Computed values

LiLuSSe (R-3m)
functional: PET-OMAD-S (machine-learned potential)
cell volume per atom: 20.8 Å^3/atom

Al2GaB2P5 (Imm2)
functional: PET-OMAD-S (machine-learned potential)
cell volume per atom: 16.4 Å^3/atom

NbPt2 intermetallic (Cmcm)
functional: DFT (PBEsol)
cell volume per atom: 15.7 Å^3/atom
lab value: NbPt2 (Immm): volume 15.60 Å³/atom (diffraction)

MnSiO3 (R-3), biaxially strained by +0.8% in the (0001) plane
functional: DFT (PBEsol)
cell volume per atom: 9.5 Å^3/atom
lab value: unstrained MnSiO3 (P-1): volume 11.50 Å³/atom (diffraction)